formula  space group  system  measured  theory  remark  CBM depth below vacuum [eV]
BiSbTe3  Cm  2D form, 1-layer  -  PBE+D3  -  4.24
CrPS4  C2/m  2D form, 1-layer  -  DFT (LDA)  -  5.23
S2Zr  -  neutral missing Zr atom in a sheet, 36-atom simulation cell  -  DFT-r2SCAN  -  5.19
Ga6SSe3Te2  -  2D form  -  DFT (LDA)  -  4.15
BrKO3(11-20) surface  R3m  9.1 Å thick film  -  DFT-PBEsol  -  2.29
AgF2H(11-20) surface  R-3m  7.4 Å thick film  -  DFT-PBEsol  -  4.17
wolframite-type O4ScTa(001) surface  P2/c  10.3 Å thick film  -  RPBE  -  3.11
2H-S2W  P63/mmc  2D form, 1-layer  S2W (R3m): electron affinity = 3.62 eV (film, 1 layer, inverse photoemission with UPS)  PW91  -  3.87
ordered In0.5Ga0.5Sb0.5As0.5(11-20) surface  R3m  4.4 Å thick film  -  PBE+D3(BJ)  -  3.65
zinc-blende Si0.5Ge0.5(110) surface  F-43m  5.9 Å slab, dangling bonds saturated with H  -  DFT-r2SCAN  -  3.09
HfS4Sn  C2/m  2D form, 1-layer  -  vdW-DF-cx  -  6.33
ordered AlP0.5As0.5(010) surface  Cm  4.0 Å thick film  -  DFT-PBE  -  3.73
t-O2Zr(100) surface  -  3.6 Å thick film  O2Zr (phase not stated): electron affinity = 2.4 eV  DFT-PBEsol  -  2.62
Cl2Co  -  neutral Co antisite on the Cl site in a sheet, 36-atom simulation cell  -  PW91  doubtful  5.80
Mo3S4Se2  Cm  2D form, 1-layer  -  r²SCAN+D3(BJ)-ATM  doubtful  4.37
CdCl2  -  sheet  -  HSEsol  -  3.54
BiBr3  C2/m  sheet, 2 layers  -  PBE+D4  -  4.23
2H-SSeW  P63mc  2D form, 1-layer  -  DFT-r2SCAN  doubtful  3.44
InN3Sc2(11-20) surface  P3m1  6.9 Å thick film  -  DFT-PBE  -  2.31
ordered AgIn0.5Ga0.5Se2(100) surface  I-4  15.0 Å thick film  -  r²SCAN+rVV10  -  5.25
Ga2AlP3  I-4m2  (100) surface, 5.8 Å film  -  PBE+D3  -  5.08
LaLuO3  -  (11-20) surface slab, ≈8-Å-thick layer, indices in the ordered crystal's lattice basis  -  SCAN  -  1.08
2H-CSi(11-20) surface  -  9.2 Å slab, dangling bonds saturated with H  -  DFT-PBEsol  -  2.39
NaCdSb  Pnma  (010) surface, 11.8 Å film  -  DFT (LDA)  -  3.93
cubic ClCsO4(110) surface  -  5.7 Å thick film  -  PBE0@PBE  doubtful: the cells may differ in a second way, such as a distortion that only some of them made, so their differences needn't come from the stated change  0.96
HfMoO5(010) surface  Cm  9.6 Å thick film  -  DFT-PBEsol  -  5.49
SSeSn(110) surface  Imma  5.4 Å thick film  -  DFT-PBE  -  4.80
alpha-GeTe  R3m  (11-20) surface, 10.4 Å film  GeTe (R3m): electron affinity = 4.2 eV (2e+20 carriers per cm³, from Al-Al2O3-GeTe junction, tunnelling)  SCAN  -  4.32
AsCd2Cl(11-20) surface  P3m1  4.4 Å thick film  -  WC  -  3.82
AlO4Ta(010) surface  C2/c  15.0 Å thick film  -  RPBE  -  3.68
rock-salt CdS(001) surface  -  16.2 Å thick film  CdS (P63mc): electron affinity = 4.5 eV (approximate value)  DFT-PBE  -  4.86
LiMgAs  F-43m  (110) surface, 11.0 Å film  -  DFT-PBE  -  3.19